1. Ca-Tl-Sn compound Ca4Tl3Sn (space group No. 123): r2SCAN net moment 0.00 μB per atom
2. NbAs(101) (I4_1md) on GaSe(0001) (P-6m2): r2SCAN+rVV10 (remark: this method failed a lab check: work of separation) work of separation 0.410 J/m²
3. Im-3m V(110) on P63mc PbI2(0001) [4H polytype]: r2SCAN+rVV10 shortest distance across 2.62 Å, interface dipole 0.194 eV
4. 1L-PtSe2 on a Ti2CCl2 electrode: r2SCAN+rVV10 with HSE06 band edges (remark: this method failed a lab check: a barrier's change between two contacts, against spectra) electron barrier 0.632 eV, hole barrier 1.11 eV
5. Pnma NaMgF3(101) on I41/a SrWO4(001), fit 2: r2SCAN+rVV10 work of separation 1.13 J/m², shortest distance across 2.09 Å, interface dipole 0.158 eV
6. titanium vanadium oxide (TiVO3) (space group No. 148): r2SCAN volume 10.3 Å³ per atom
7. NaCl(100) (Fm-3m)/MoS2(0001) (R3m) stack: r2SCAN+rVV10 with HSE06 band edges valence offset (film less substrate) -1.78 eV, conduction offset (film less substrate) 3.50 eV
8. Bi2Mg4O9 (space group P-3c1): r2SCAN net moment 0.00 μB per atom
9. F-43m ZnTe(110) on Cmce LaOS(201): r2SCAN+rVV10 work of separation 0.633 J/m², shortest distance across 1.92 Å, interface dipole 1.18 eV
10. P-3m1 MgCl2(0001) on P-3m1 HfS2(0001): r2SCAN+rVV10 work of separation 0.239 J/m², shortest distance across 3.69 Å, interface dipole -0.0186 eV
11. NaF(100) (Fm-3m) on K2PtCl6(100) (Fm-3m): r2SCAN+rVV10 work of separation 0.156 J/m², shortest distance across 2.80 Å, interface dipole -0.519 eV
12. Au(111) (Fm-3m)/CuAlTe2(110) (I-42d) stack, lattice match 2: r2SCAN+rVV10 with HSE06 band edges (remark: this method failed a lab check: a barrier's change between two metals on one substrate) electron barrier 1.41 eV, hole barrier 0.703 eV
13. B4C (space group No. 5): r2SCAN+rVV10 volume 7.2 Å³ per atom
14. ordered Hg0.5Cd0.5S (space group No. 33): r2SCAN+rVV10 density 6.18 g/cm³, energy above competing phases 25 meV/atom, cohesive energy 2.54 eV/atom
15. titanium silicide (TiSi) (space group No. 63): r2SCAN energy of formation -0.79 eV per atom [expt.: TiSi (Pnma): formation enthalpy = -143 kJ/mol (mass spectrometry)]
16. Au(111) (Fm-3m) on Cr2O3(0001) (R-3c): r2SCAN+rVV10 shortest distance across 2.80 Å, interface dipole 1.20 eV
17. MgSe(100) (Fm-3m)/SiS2(110) (Ibam) stack: r2SCAN+rVV10 with HSE06 band edges valence offset (film less substrate) 2.16 eV, conduction offset (film less substrate) 0.816 eV
18. LiZn(111) (Fd-3m) on Ga2O3(0001) (R-3c): r2SCAN+rVV10 (remark: this method failed a lab check: work of separation) work of separation 2.09 J/m²
19. 1L-ZrS3 on a VTe2 electrode: r2SCAN+rVV10 unrelaxed work of separation 0.281 J/m², spacing 3.55 Å, work function of the contact 4.85 eV, change of vacuum level on adding the sheet 0.0830 eV
20. CaS(100) (Fm-3m) on LaSF(001) (P4/nmm): r2SCAN+rVV10 work of separation 1.17 J/m², shortest distance across 2.69 Å, interface dipole -1.24 eV
21. Ta2GaC(0001) (P6_3/mmc) on InGaP2(112) (P-4m2) [zincblende (110)]: r2SCAN+rVV10 (remark: this method failed a lab check: work of separation) work of separation 3.21 J/m²
22. zirconium tantalum silicide (Zr2Ta3Si) (space group No. 194): r2SCAN density 10.85 g/cm³, cohesive energy 6.87 eV/atom, states at Fermi level 1.241 per eV per atom
23. CaO2H2(0001) (P-3m1)/Cs2O(0001) (R-3m) stack: r2SCAN+rVV10 with HSE06 band edges valence offset (film less substrate) -3.70 eV, conduction offset (film less substrate) 0.176 eV
24. Im-3m Fe(111) on F-43m GaAs(111)B, fit 3: r2SCAN+rVV10 shortest distance across 2.36 Å, interface dipole -1.41 eV